DFT results

[MEAM (force field)] Ni3Pd (P4/mmm), -2.4% axial strain in the [110] direction: atomic volume = 12.0 A^3/atom
[DFT-r2SCAN] ordered In0.75Al0.25Sb (Cm), (010)-plane biaxial strain: +1%: atomic volume = 34.1 A^3/atom
[DFT-PBEsol] Hg2SeTe (P2): atomic volume = 27.6 A^3/atom
[DFT-PBE] AlGa2In3As6 (P3m1): atomic volume = 27.1 A^3/atom
[DFT-PBE] Cu3SbSe4 (R3m): atomic volume = 23.5 A^3/atom [observed: Cu3SbSe4 (I-42m): volume = 22.59 Å³/atom (diffraction)]
[DFT (LDA)] NiTlCs2F6 (Fm-3m), under an applied pressure of 15 GPa: atomic volume = 14.1 A^3/atom
[PET-OMAD-S (machine-learned potential)] ordered CdSe0.5Te0.5 (Cm), (001)-plane biaxial strain: -2%: atomic volume = 30.3 A^3/atom
[PET-OMAD-S (machine-learned potential)] ordered GaP0.5Sb0.25As0.25 (Cm): atomic volume = 22.7 A^3/atom
[PET-OMAD-S (machine-learned potential)] ordered In0.2Al0.8P0.4As0.6 (R3m), +1% axial strain in the [0001] direction: atomic volume = 23.0 A^3/atom
[MACE-MPA-0 (machine-learned potential)] InTiZrN (P-6m2), (0001)-plane biaxial strain: -2.25%: atomic volume = 15.6 A^3/atom
[DFT-PBE] TaPb2YO6 (P4/mmm): atomic volume = 15.0 A^3/atom
[PET-OMat-S (machine-learned potential)] CoSb2 (Pa-3): atomic volume = 20.3 A^3/atom
[SevenNet-0+D3(BJ) (machine-learned potential)] CdKSb (P4/nmm), +0.75% axial strain in the [110] direction: atomic volume = 31.3 A^3/atom
[DFT-PBEsol] Co2Rh3Ru (C2/m), (001)-plane biaxial strain: -1.2%: atomic volume = 12.3 A^3/atom
[MS2] rock salt CaSe: atomic volume = 26.0 A^3/atom
[PBE+U] CsKVF5 (C2/m): atomic volume = 18.2 A^3/atom
[DFT-PBEsol] ordered BaZr0.5Ti0.5O3 (Amm2): atomic volume = 13.9 A^3/atom
[DFT (LDA)] rhombohedral RbGeI3 (R3m) (remark: doubtful): atomic volume = 37.5 A^3/atom [observed: RbGeI3 (Pm-3m): volume = 43.07 Å³/atom (diffraction)]
[PET-OMat-S (machine-learned potential)] rock-salt NaBr (Fm-3m), +4.5% biaxial strain in the (001) plane: atomic volume = 29.4 A^3/atom [observed: unstrained NaBr (Fm-3m): volume = 26.64 Å³/atom (diffraction)]
[DFT-PBEsol] Co6TaTi (P4/mmm), +1% axial strain in the [100] direction: atomic volume = 11.3 A^3/atom
[DFT-PBEsol] α2-AlTi3, -0.5% axial strain in the [0001] direction: atomic volume = 16.1 A^3/atom [observed: unstrained AlTi3 (P63/mmc): volume = 16.72 Å³/atom (300 K, diffraction)]
[rev-vdW-DF2] SbMnO3 (I4mm): atomic volume = 12.3 A^3/atom
[DFT-PBE] TiHf2N2O (I4/mmm), under an applied pressure of 16 GPa: atomic volume = 10.4 A^3/atom
[PET-OMat-S (machine-learned potential)] Mn2CoFe2 (I4mm): atomic volume = 11.3 A^3/atom
[DFT-r2SCAN] B2 AuCd (Pm-3m): atomic volume = 18.8 A^3/atom [observed: volume = 18.30 Å³/atom (diffraction)]
[Vashishta (force field)] wurtzite InP (P63mc), +3% uniaxial strain along [0001]: atomic volume = 26.2 A^3/atom [observed: unstrained InP (F-43m): volume = 25.03 Å³/atom (diffraction)]
[Tersoff (force field)] SiO2 (C2/c), -3% axial strain in the [010] direction: atomic volume = 15.6 A^3/atom [observed: unstrained SiO2 (C2/c): volume = 17.22 Å³/atom (diffraction)]
[GFN1-xTB (tight binding)] ordered Ga0.875Al0.125N (P3m1): atomic volume = 12.9 A^3/atom
[vdW-DF-C09] TaBiCa3O7 (I4mm), under an applied pressure of 1 GPa: atomic volume = 15.6 A^3/atom
[DFT-PBE] MoHfSe5 (Pm), under an applied pressure of 2.5 GPa: atomic volume = 26.3 A^3/atom
[MEAM (force field)] 2H-SiC (P63mc), +2.4% biaxial strain in the (10-10) plane: atomic volume = 10.7 A^3/atom [observed: unstrained SiC (P63mc): volume = 10.34 Å³/atom (diffraction)]
[PBE+D3(BJ)] Au2Hg2O5 (P-3m1): atomic volume = 13.5 A^3/atom